CuAl2-type FeSn2: theory against experiment

### Lattice constant a
| source | value | notes |
|---|---|---|
| PBEsol | 6.434 Å | calculated |
| measured | 6.533 Å | 295 K, X-ray diffraction |
| measured | 6.539 Å | diffraction |
| measured | 6.542 Å | C16 |

### Lattice constant c
| source | value | notes |
|---|---|---|
| PBEsol | 5.253 Å | calculated |
| measured | 5.311 Å | CuAl2 type |
| measured | 5.31 Å | CuAl2 type (C16) |
| measured | 5.323 Å | CuAl2 type |

### Volume
| source | value | notes |
|---|---|---|
| PBE | 19.15 Å³/atom | calculated |
| BEEF-vdW | 19.63 Å³/atom | calculated |
| WC | 18.2 Å³/atom | calculated |
| PBEsol | 18.12 Å³/atom | calculated |
| r²SCAN | 19.22 Å³/atom | calculated |
| PET-OMat-S (machine-learned potential) | 19.2 Å³/atom | calculated |
| measured | 18.97 Å³/atom | diffraction |
| measured | 18.92 Å³/atom | 295 K, diffraction |